Experiment gives NdB6 (Pm-3m) a formation enthalpy of -327 kJ/mol (at 298 K). Within MACE-MPA-0 (machine-learned potential), NdB6 (Pm-3m, No. 221) is found to have a formation energy of -0.49 eV/atom.
Within GGA-PBE, Lu2MgC2 (P-3m1, No. 164) is found to have a formation energy of -0.04 eV/atom.
Sc3TiN4 (Pm-3m) was studied in PET-MAD-S 1.6 (machine-learned potential), where its formation energy equals -2.15 eV/atom.
Within LDA, ordered MoS0.5Se0.5Te (P-6m2, No. 187) (ordering with P-6m2 symmetry, 14% of pairs unlike) is found to have a formation energy of -0.57 eV/atom.
ordered Mg0.5Zn0.5Cu3 (P4/mmm, No. 123) was studied in GGA-PBEsol, where its formation energy equals -0.05 eV/atom.
Within GGA-PBEsol, Al8MoTi3 (Imm2, No. 44) is found to have a formation energy of -0.37 eV/atom.
Sn3P4 (P6_3/m, No. 176) was studied in GGA-PBEsol, where its formation energy equals 0.29 eV/atom.
Within SevenNet-0 (machine-learned potential), ordered Sn0.5Ge0.5Si2N4 (Pm, No. 6) is found to have a formation energy of -0.67 eV/atom.